| Formula | Space group | Case | lab value | Method | Remark | Maximum zone-center phonon frequency (no LO-TO splitting) [cm⁻¹] |
|---|---|---|---|---|---|---|
| Hf3Co2In3 | P-62m | - | - | PBEsol | without LO-TO splitting | 210 |
| rock-salt BaTe | - | - | - | LAK | without LO-TO splitting | 90 |
| SrZnPd2Ga | I-4m2 | - | - | PET-OMAD-S (machine-learned potential) | without LO-TO splitting | 194 |
| CsPbInCl6 | P312 | -2.4% uniaxial deformation along [11-20] | - | r²SCAN | without LO-TO splitting | 262 |
| Cu2GaBSe4 | I-4 | - | - | PBEsol | without LO-TO splitting | 539 |
| hexagonal CdTe | - | under biaxial strain of +3% in the (11-20) plane, other dimensions fixed | unstrained CdTe (F-43m): highest zone-centre phonon 141 cm⁻¹ (Raman scattering) | PBEsol | without LO-TO splitting | 129 |
| GaAg3 | Pm-3m | - | - | rev-vdW-DF2 | without LO-TO splitting | 156 |
| W2MoSi6 | Fmmm | - | - | PBEsol | without LO-TO splitting | 444 |